{"formula": "Mg2C3", "sg": "Pnnm, orthorhombic", "xc": "LDA", "static dielectric constant": 10.5}
{"formula": "NaLi2WO3F3", "sg": "R3, rhombohedral", "xc": "r²SCAN", "static dielectric constant": 8.0}
{"formula": "chalcopyrite ZnSiP2", "case": "pressurized to 2.5 GPa", "experiment": "ZnSiP2 (I-42d) at ambient pressure: static permittivity 11.52 (average over crystal directions)", "xc": "r²SCAN", "static dielectric constant": 11.1}
{"formula": "SiCO4", "sg": "P1, triclinic", "xc": "PBEsol", "static dielectric constant": 4.6}
{"formula": "CaHOF", "sg": "R3m, rhombohedral", "case": "+0.8% (0001) biaxial strain", "xc": "r²SCAN+D4", "static dielectric constant": 5.2}
{"formula": "Mg2BiSbO6", "sg": "R-3", "xc": "PBEsol", "static dielectric constant": 18.8}
{"formula": "ordered Sr0.25Ca0.75Te", "sg": "Cmmm, orthorhombic", "xc": "r²SCAN+D3(BJ)-ATM", "static dielectric constant": 11.1}
{"formula": "BeZn3O4", "sg": "P-4m2", "xc": "PBEsol", "remark": "doubtful", "static dielectric constant": 10.0}
{"formula": "CsRbO2", "sg": "C2221", "xc": "r²SCAN+D3(BJ)-ATM", "static dielectric constant": 7.2}
{"formula": "LaLuO3", "sg": "P-6m2, hexagonal", "experiment": "LaLuO3 (perovskite, Pnma): static permittivity 22 (single crystal)", "xc": "PBEsol", "static dielectric constant": 14.0}
{"formula": "Cs2Cd2F4BrCl", "sg": "I4mm, tetragonal", "xc": "PBEsol", "static dielectric constant": 5.9}
{"formula": "BeCu2Cl4", "sg": "I-42m, tetragonal", "case": "pressurized to 16 GPa", "xc": "PBEsol", "static dielectric constant": 5.6}
{"formula": "In4TeS3", "sg": "Pm", "xc": "PBEsol", "remark": "doubtful", "static dielectric constant": 23.8}
{"formula": "AuGaS2", "sg": "P4_2/m, tetragonal", "xc": "PBEsol", "static dielectric constant": 5.8}
{"formula": "BeZn3S4", "sg": "P-43m, cubic", "xc": "r²SCAN+D4", "static dielectric constant": 8.2}
{"formula": "Ga5PAs4", "sg": "I-4", "xc": "PBEsol", "remark": "doubtful", "static dielectric constant": 15.2}
{"formula": "ZnCd2S3", "sg": "P-3m1, trigonal", "xc": "r²SCAN", "remark": "doubtful", "static dielectric constant": 61.5}
{"formula": "Mg4GeSe3S2", "sg": "Cm, monoclinic", "xc": "PBEsol", "remark": "doubtful", "static dielectric constant": 52.9}
{"formula": "α-B", "sg": "R-3m, rhombohedral", "case": "under uniaxial strain of +1.5% in the [11-20] direction", "experiment": "unstrained B (phase not stated): static permittivity 13 (at 0.5 MHz)", "xc": "PBEsol", "static dielectric constant": 9.7}
{"formula": "RbBrCl2", "sg": "P63/mmc", "xc": "PBEsol+D4", "static dielectric constant": 5.5}
{"formula": "YScIn2N4", "sg": "C2/m, monoclinic", "case": "+2.4% (001) biaxial strain, out-of-plane dimension fixed", "xc": "PBEsol", "static dielectric constant": 85.8}
{"formula": "BeCd3S4", "sg": "P-43m, cubic", "case": "-0.5% (001) biaxial strain", "xc": "PBEsol", "static dielectric constant": 9.4}
{"formula": "ordered AlP0.4As0.6", "sg": "R3m, rhombohedral", "xc": "PBEsol", "static dielectric constant": 11.1}
{"formula": "Zr2N2O", "sg": "I4/mmm", "xc": "r²SCAN", "static dielectric constant": 14.1}
{"formula": "MgZn3Se3Te", "sg": "Amm2", "xc": "r²SCAN", "static dielectric constant": 9.1}
{"formula": "LuAsS2", "sg": "Cm", "xc": "r²SCAN", "static dielectric constant": 11.1}
{"formula": "ordered Mg0.5Zn0.5S0.5Se0.5", "sg": "R3m, rhombohedral", "case": "pressurized to 0.5 GPa", "xc": "PBEsol", "static dielectric constant": 8.4}
{"formula": "Sr4GeSe5", "sg": "I4, tetragonal", "xc": "PBEsol", "static dielectric constant": 29.3}
{"formula": "Ag2AlBS4", "sg": "I-4, tetragonal", "xc": "PBEsol", "static dielectric constant": 9.1}
{"formula": "Ti2Ru3P2", "sg": "R3m, rhombohedral", "xc": "PBEsol", "remark": "doubtful", "static dielectric constant": 57.1}
{"formula": "ordered Zn0.25Cd0.75S0.75Se0.25", "sg": "P3m1, trigonal", "case": "pressurized to 1 GPa", "xc": "PBEsol", "remark": "doubtful", "static dielectric constant": 9.9}
{"formula": "CuZn2AlS4", "sg": "I-42m, tetragonal", "xc": "r²SCAN", "static dielectric constant": 8.3}